Computed values

formula	space group	theory	mean atomic volume [Å3/atom]	experimental value
CuZnS2	P-3m1	r²SCAN	18.3	-
SrPdCl4	I4/mcm	r²SCAN	25.5	-
spinel MgRh<sub>2</sub>O<sub>4</sub>	-	r²SCAN+rVV10	11.1	volume 11.08 Å³/atom (diffraction)
CoRhO2(OH)2	Pm	r²SCAN+rVV10	7.5	-
terbium scandium nickel antimonide TbScNi<sub>2</sub>Sb<sub>2</sub>	P-4m2	r²SCAN	20.0	-
silver nickel oxide Ag<sub>2</sub>NiO<sub>2</sub>	C2/m	r²SCAN	11.9	volume 11.82 Å³/atom (diffraction)
Y<sub>2</sub>Ni<sub>2</sub>Ga intermetallic	Immm	r²SCAN	18.4	-
gadolinium platinum phosphide GdPtP	P-6m2	r²SCAN	19.4	-
Li2SrTiS4	I-42m	r²SCAN	21.6	-
Ni6SnTe2	I4mm	r²SCAN	15.1	-
HfNCl	R-3m	r²SCAN+D4	17.2	-
palladium cadmium selenide Pd<sub>5</sub>CdSe	P4/mmm	r²SCAN	16.4	-
ZnAl	P63/mmc	r²SCAN	15.1	-
Ti<sub>3</sub>As<sub>4</sub>Se<sub>2</sub>S<sub>4</sub>	P-3m1	r²SCAN	22.4	-
sodium iridium fluoride Na<sub>3</sub>IrF<sub>6</sub>	P2<sub>1</sub>/c	r²SCAN	12.7	-
actinium palladium germanide AcPdGe<sub>2</sub>	Immm	r²SCAN	22.3	-
yttrium osmium silicide YOsSi	P4/nmm	r²SCAN	19.4	-
yttrium copper selenide YCuSe<sub>2</sub>	P2/m	r²SCAN+rVV10	22.7	-
lead indium bromide Pb<sub>2</sub>InBr<sub>5</sub>	I4/mcm	r²SCAN+rVV10	30.6	-
TlInAs<sub>4</sub>P<sub>10</sub>	Pnma	r²SCAN	23.9	-
sodium vanadium molybdenum oxide NaVMoO<sub>6</sub>	P2<sub>1</sub>/m	r²SCAN+rVV10	12.7	-
Ba(BrO<sub>3</sub>)Br	Cmc2<sub>1</sub>	r²SCAN	23.3	-
zirconium cobalt arsenide ZrCoAs	Pnma	r²SCAN	15.0	-
barium aluminum germanide BaAlGe	P-6m2	r²SCAN	28.5	-